Calculations on orthorhombic Ca4BiS2 in Cmcm, no. 63 with r²SCAN+rVV10 yield an electron effective mass along [100] of 0.23 m_0, an electron effective mass along b of 0.75 m_0 and an effective mass of electrons along the crystallographic c axis of 1.3 m_0.
With DFT (r2SCAN), we obtain for YCo3 in Cmcm a resistivity × MFP, worst axis of 32.2 ×10⁻¹⁶ Ω m² and a spin polarisation of the current of 67 %.
Calculations on Ag7SbTe6 in R3 with r²SCAN+rVV10 yield a compression modulus of 41 GPa.
With DFT (r2SCAN), we obtain for K2Na2Nd4Nb2O13 in C2/c a number of electrons in occupied 2p states per O atom of 4.9 and a VBM-referenced center of mass of the occupied O 2p partial DOS of -1.69 eV.
Calculations on Sr2Ag3In2 in Cmcm with DFT (r2SCAN) yield a 400–700 nm absorption cross section per volume of a sphere in water in the small-particle limit of 20 μm²/μm³ and a 700–1350 nm absorption cross section per volume of a sphere in water in the small-particle limit of 6.9 μm²/μm³.
Calculations on monoclinic Nd2W2O9 in P2_1/c, no. 14 with DFT (r2SCAN) yield a V/N of 12.9 Å3/atom. Experiment gives it a volume of 12.76 Å³/atom (290 K, diffraction).
Calculations on orthorhombic V5W3 in Cmmm, no. 65 with DFT (r2SCAN) yield a Re εr at 633 nm wavelength of -0.14 and an optical dielectric constant (imaginary part, 633 nm) of 25.
Calculations on monoclinic SrPbCdO4 in P2/m, no. 10 with DFT (r2SCAN) yield a strontium electric field gradient (Vzz) of -8.01 ×10²¹ V/m², an electric field gradient asymmetry η at the strontium nucleus of 0.74, an absolute value of eQV_zz/h at the strontium nucleus of 59.1 MHz, a highest zero-field quadrupole resonance frequency of the Sr nuclei of 9.39 MHz, a cadmium electric field gradient (Vzz) of 6.10 ×10²¹ V/m² and an electric field gradient asymmetry η at the cadmium nucleus of 0.45.
Calculations on Ag2TeO5 in Cc with DFT (r2SCAN) yield an elastic shear modulus of 34.3 GPa, a modulus of elasticity in tension of 91.3 GPa, a lateral contraction ratio ν of 0.33, a theoretical density of 6.47 g/cm^3, a bulk modulus of 88.6 GPa and a universal elastic anisotropy index of 3.6.
Calculations on SmHoNCl3 in C2/m with r²SCAN+rVV10 yield a number of electrons in occupied 3p states per Cl atom of 5.4 and a VBM-referenced center of mass of the occupied Cl 3p partial DOS of -3.49 eV.
Calculations on monoclinic CuCr2O7·2H2O in P2_1/c, no. 14 with r²SCAN+rVV10 yield an E_f of -1.38 eV/atom.
Calculations on tetragonal Sr2Pd4InSi3 in P-4m2, no. 115 with DFT (r2SCAN) yield a resistivity × MFP, worst axis of 24.7 ×10⁻¹⁶ Ω m².
With DFT (r2SCAN), we obtain for monoclinic TiCrSi4 in P2, no. 3 a stiffness coefficient c46 of -0.8 GPa.
Calculations on Si(NH2)2F2 in C2/m with r²SCAN+rVV10 yield a number of electrons in occupied 3p states per Si atom of 1.0, a VBM-referenced center of mass of the occupied Si 3p partial DOS of -4.68 eV, a number of electrons in occupied 2p states per N atom of 4.4, a VBM-referenced center of mass of the occupied N 2p partial DOS of -4.08 eV, a number of electrons in occupied 1s states per H atom of 0.4 and a VBM-referenced center of mass of the occupied H 1s partial DOS of -5.73 eV.
With r²SCAN+rVV10, we obtain for C13H8AuN3S2 in C2 an E_f of 0.12 eV/atom.
Calculations on Sc2V4Si5 in Ibam with DFT (r2SCAN) yield a largest on-site spin moment (sphere-integrated) of 0.72 Bohr magnetons.